Task: estimate the r²SCANh result for Ag1 Cd7 Ga1 Mg23 O32 in Cm.
Answer: volume 12.7 Å³/atom

Task: estimate the DFT (r2SCAN) result for KSi2P3 in C2/c.
Answer: volume 22.6 Å³/atom
When it is measured, the volume is 22.44 Å³/atom (296 K, diffraction).

Q: What does r²SCAN+rVV10 give for Bi2 I2 O4 Th1 in I4/mmm?
A: The volume is 21.2 Å³/atom.

Task: estimate the r²SCAN+rVV10 result for Br1 I1 Mg4 P2 in I-42m.
Answer: volume 28.1 Å³/atom

Task: estimate the r²SCAN+rVV10 result for Ga1 I1 Se8 Ti4 in R3m.
Answer: volume 32.1 Å³/atom

Task: estimate the DFT (PBEsol) result for Co2 Ga1 Lu2 in Immm.
Answer: volume 16.6 Å³/atom

Task: estimate the r²SCAN+rVV10 result for Pb8Tb18WI18 in Cm (no spin).
Answer: volume 34.8 Å³/atom

Q: What does DFT (r2SCAN) give for Al2 Ir1 Sc1 in Cmcm?
A: The volume is 17.2 Å³/atom.

Q: What does r²SCAN+rVV10 give for B1 Mg1 O4 Sc1 in Pnma?
A: The volume is 10.1 Å³/atom.

Q: What does DFT (r2SCAN) give for Co1 Ni2 Si6 in P-3m1?
A: The volume is 12.7 Å³/atom.

Q: What does DFT (r2SCAN) give for Hf1 S1 in Fm-3m?
A: The volume is 17.1 Å³/atom.

Task: estimate the r²SCAN+rVV10 result for Ag1 K1 Mg1 O4 Sn1 in P2_1/c.
Answer: volume 13.2 Å³/atom

Task: estimate the r²SCAN+U result for N2 Ni1 O6 in P2_1/c.
Answer: volume 10.6 Å³/atom
In the lab, N2 Ni1 O6 (Pa-3) shows a volume of 10.85 Å³/atom (diffraction).

Task: estimate the DFT (r2SCAN) result for Mo2ReSi6 in Fmmm.
Answer: volume 13.2 Å³/atom

Task: estimate the r²SCANh result for Ba1 Ge2 Ru2 in I4/mmm.
Answer: volume 21.2 Å³/atom

Task: estimate the hybrid DFT (HSE06) result for Ca1 Ge1 O6 Sr1 Ti1 in I-4.
Answer: volume 11.1 Å³/atom

Q: What does DFT (r2SCAN) give for Cd2 In1 Mg5 Te8 Tl1 in P2_1/m?
A: The volume is 34.6 Å³/atom.

Task: estimate the DFT (r2SCAN) result for Al2 Fe1 Os1 Ta2 in Cmcm.
Answer: volume 14.8 Å³/atom

Task: estimate the DFT (r2SCAN) result for HfZr4N5 in I4/m.
Answer: volume 12.0 Å³/atom

Q: What does HSEsol give for Cu15 Ga16 K1 Te32 in P1 (spin-restricted)?
A: The volume is 27.1 Å³/atom.

Q: What does r²SCAN+rVV10 give for Ag2 Cd1 Ge1 Se4 in Pc?
A: The volume is 26.0 Å³/atom.

Q: What does DFT (r2SCAN) give for Ni7Si16H in R3m (no spin)?
A: The volume is 13.0 Å³/atom.

Task: estimate the DFT (r2SCAN) result for Ca2 Pd2 Sb1 in Immm.
Answer: volume 22.6 Å³/atom

Q: What does DFT (r2SCAN) give for B1 Cu2 Pt6 in P-62m?
A: The volume is 13.6 Å³/atom.

Q: What does r²SCAN+rVV10 give for As1 Ba4 Br1 Te2 in I4/mmm?
A: The volume is 40.8 Å³/atom.

Task: estimate the DFT (r2SCAN) result for Al2 O6 Sr1 Th1 in P4/mmm.
Answer: volume 10.7 Å³/atom

Task: estimate the HSE06+D3 result for Bi1 Mg2 Na1 Te1 in Pnma.
Answer: volume 28.1 Å³/atom

Q: What does HSE06+D3 give for Al2 Lu1 S2 Te2 in R-3m?
A: The volume is 26.7 Å³/atom.

Q: What does r²SCANh give for Zn7PdTa16O48 in C2/m?
A: The volume is 11.5 Å³/atom.

Task: estimate the DFT (r2SCAN) result for KSc8Se6S6 in P-3m1.
Answer: volume 26.4 Å³/atom

Task: estimate the hybrid DFT (HSE06) result for Hg1 O4 Si2 in R-3m.
Answer: volume 18.9 Å³/atom

Task: estimate the DFT (r2SCAN) result for Ho3 Ir1 in Pnma.
Answer: volume 26.1 Å³/atom